Calculations on BeZnS2 in Pmc21, #26 with hybrid DFT (HSE06) yield an atomic volume of 17.0 Å3/atom.

Calculations on Ca3AlN3 in P4/mmm, #123 with DFT (r2SCAN) yield an atomic volume of 16.2 Å3/atom.

With MS-PBEl, we obtain for ZrTaAs2 in P-6m2, #187 an atomic volume of 19.0 Å3/atom.

Calculations on α-V2O5 in Pmmn with r2SCAN+D3(BJ) yield an atomic volume of 12.4 Å3/atom. As measured, V2O5 (Pmmn) has a volume of 12.91 Å³/atom (diffraction).

Calculations on BaZnTe2O7 in Ama2 with DFT-PBEsol yield an atomic volume of 14.1 Å3/atom. When it is measured, the volume is 14.12 Å³/atom (296 K, diffraction).

Calculations on TaMo2W3 in P4/mmm, #123 with MACE-MPA-0 (machine-learned potential) yield an atomic volume of 16.2 Å3/atom.

With DFT (r2SCAN), we obtain for Ba2Sb2O7 in Imma, #74 an atomic volume of 14.8 Å3/atom.

With DFT-PBEsol, we obtain for NbAl4 in R-3m, #166 an atomic volume of 16.7 Å3/atom.